DFT results

According to PBEsol, MnP-type molybdenum monoarsenide has a volume of 15.9 Å³ per atom.

According to AK13, InZnAsSe [R3m] has a hole mass (harmonic mean over directions) of 0.232 m_e and a median energy of the optical transitions of 4.956 eV.

According to PBEsol, AlGa2PAs2 [Imm2] (biaxially strained by -3% in the (010) plane) has a lattice constant a of 3.842 Å, a lattice constant b of 4.041 Å, a lattice constant c of 16.24 Å, a density of 4.575 g/cm³, a mean distance to the nearest neighbour of 2.372 Å and a shortest distance from P to its first shell of neighbours of 2.339 Å.

When C3H7NO2S (P212121) is measured, the volume is 9.40 Å³/atom (30 K, diffraction). At the rVV10 level, orthorhombic L-cysteine (C3H7NO2S) shows a volume of 9.4 Å³ per atom.

According to LDA, HgPb3S2Se2 [R3m] (remark: doubtful: it includes the strain energy of another functional's geometry) has a formation energy of -0.31 eV per atom.

At the r2SCAN level, NbWMo2Si2Ge6 [Imm2] shows a formation energy of -0.14 eV per atom.

According to r2SCAN, Hf2V3Os [R-3m] (remark: doubtful: two programs disagree under PBEsol) has a refractive index at 589 nm of 3.649, an extinction coefficient at 589 nm of 4.759 and an extinction coefficient at 193 nm of 2.491.

At the r2SCAN level, ZnHg2Cd2Se5 [I-4m2] (uniaxially strained by +2% along [001]) shows an energy relative to the unstrained cell of 1.007 meV/atom and a uniaxial stress, positive in tension of 0.588 GPa.